Computed values

[PBE] MgNiMn2O6 in R3: density = 4.96 g/cm³, energy above competing phases = 4 meV/atom, cohesive energy = 5.03 eV/atom
[PBE] ZrCl2 in Pnma: volume = 26.3 Å³/atom; vs lab value: ZrCl2 (R3m): volume 21.33 Å³/atom (diffraction)
[HSE06] SrLaScO4 in Cmc21: calculated band gap = 5.40 eV
[r2SCAN+U+rVV10] K2LiFeCl6 in P21/c: largest atomic moment = 3.97 μB, magnetisation = 0.00 T, lead of parallel spins over the best other order = -119.2 meV per magnetic atom
[r2SCAN] NiCoTe2 in P-3m1: net magnetic moment = 0.00 μB/atom
[r2SCAN] Cu(OH)F in Pna21: largest atomic moment = 0.68 μB, magnetisation = 0.00 T, lead of parallel spins over the best other order = -15 meV per magnetic atom
[PBE] B2 AuZn: formation energy = -0.21 eV/atom; vs lab value: formation enthalpy -46.1 kJ/mol, or -0.239 eV/atom (298 K)
[r2SCAN] MnPdAu in Imm2: formation energy = -0.39 eV/atom
[r2SCAN+rVV10] ZrOS in R-3m: calculated least direct gap = 2.53 eV
[PBEsol+DMFT at 600 K with a fixed double counting, paramagnetic] KCo2Se2 in I4/mmm, double counting: fixed, kelvin: 600: paramagnet's gap by DMFT = 0.0 eV, mass enhancement by DMFT = 4.9, electronic heat capacity coefficient γ by DMFT, per formula unit = 93.4 mJ/(mol K²), paramagnet's largest lasting local moment along one axis by DMFT = 1.7 μB, largest instantaneous local moment along one axis by DMFT = 1.95 μB
[PBE] ScWC in P4/nmm: density = 9.59 g/cm³, cohesive energy = 6.57 eV/atom, states at Fermi level = 0.78 per eV per atom
[r2SCAN+rVV10] MgH2SO4F2 in C2/c: net magnetic moment = 0.00 μB/atom
[PBE] FeAuSeI in I212121: net magnetic moment = 0.00 μB/atom
[r2SCAN] EuRh2P2 in I4/mmm: density = 8.73 g/cm³, energy above competing phases = 70 meV/atom, cohesive energy = 5.06 eV/atom, states at Fermi level = 0.77 per eV per atom
[r2SCAN] Cs2PdBr4 in P4/mmm: volume = 42.9 Å³/atom
[HSE06] LuZnScTe4 in C2/m: calculated band gap = 1.16 eV
[HSE06] BaAl2Te4 in P4/nbm: calculated least direct gap = 2.33 eV
[r2SCAN] RbBe3FeF9 in P-6: volume = 13.8 Å³/atom
[PBE] NdPtSn in P-62m (remark: 4f levels left out): calculated band gap = 0.00 eV
[r2SCAN+U] Ba2MnVO6 in I4/mmm: volume = 12.6 Å³/atom
[r2SCAN+rVV10] ZnAlS2Br in P3m1: calculated band gap = 1.19 eV
[r2SCAN+rVV10] finnemanite (Pb5As3O9Cl): formation energy = -1.41 eV/atom
[r2SCAN+D4] (N3S4)(Br3) in P21/m: net magnetic moment = 0.00 μB/atom
[r2SCAN] W2MnFe3 in P63/mmc: volume = 12.6 Å³/atom